Computed values

r²SCAN+rVV10 predicts that phenacite-type Li2WO4 has an average volume per atom of 13 Å3/atom. In the lab, Li2WO4 (R-3) shows a volume of 13.61 Å³/atom (diffraction).
HSEsol gives C15b ZrNi5 a unit cell dimension a of 6.610 Å. Measurements on ZrNi5 (F-43m) find a = 6.708 Å (powder, X-ray diffraction).
r2SCAN gives K2FeGe3Se8 (P21) a formation energy of -0.7 eV atom⁻¹.
r²SCAN+D3 predicts that B11 TiAg (P4/nmm) has a formation energy of -0.1 eV atom⁻¹. When it is measured, the formation enthalpy is -3.199 kJ/mol (powder, direct synthesis calorimetry).
PBEsol gives SrMn2As2 (P-3m1) a formation energy of -0.5 eV atom⁻¹.
HSE06 gives Ba(N3)2 (P21/m) an ε∞ of 2.84.
HSE06+D3 predicts that V2AlC MAX phase (P63/mmc) (remark: the same as without the splitting, since it is a metal in HSE06+D3) has a highest zone-centre mode frequency (LO/TO splitting included) of 753 cm⁻¹.
r²SCAN+rVV10 predicts that B2 HfRu has an average volume per atom of 17 Å3/atom. Measurements on it find a volume of 16.77 Å³/atom (diffraction).
r²SCANh gives perovskite YFeO3 (using the r2SCAN+U-optimized structure) a calculated minimum vertical gap between the valence and conduction bands of 3.10 eV. As measured, YFeO3 (Pnma) has a band gap of 2.6 eV (n-type).
HSE06 gives perovskite NaMnF3 a formation energy of -2.9 eV atom⁻¹.
RPBE gives K2B4O7 (P-1) an average volume per atom of 13 Å3/atom. In the lab, K2B4O7 (P-1) shows a volume of 11.92 Å³/atom (diffraction).
B3LYP gives rock-salt AgBr (Fm-3m) a highest zone-centre mode frequency (LO/TO splitting included) of 116 cm⁻¹ and a zone-centre longitudinal optic mode frequency of 116 cm⁻¹. Experiment gives it a zone-centre LO phonon of 138 cm⁻¹ (NaCl type).